Computed values

In the lab, RbF (Fm-3m) shows a formation enthalpy of -549.3 kJ/mol (298 K). We ran r2SCAN on B1 rubidium fluoride and found that its formation energy is -2.87 eV/atom.
When AuHf2 (I4/mmm) is measured, a = 3.231, c = 11.606 Å (diffraction). When AuHf₂ (I4/mmm) is calculated with revPBE, the lattice constant a is 3.266 Å and the lattice constant c is 11.814 Å.
We ran rVV10 on BiErO₉W₂ (Pnma) and found that its formation energy is -2.52 eV/atom.
In the lab, NaF (Fm-3m) shows a zone-centre TO phonon of 246 cm⁻¹ (far-infrared spectroscopy). When villiaumite (sodium fluoride) is calculated with revPBE+D3, the TO phonon at Γ is 247 cm⁻¹.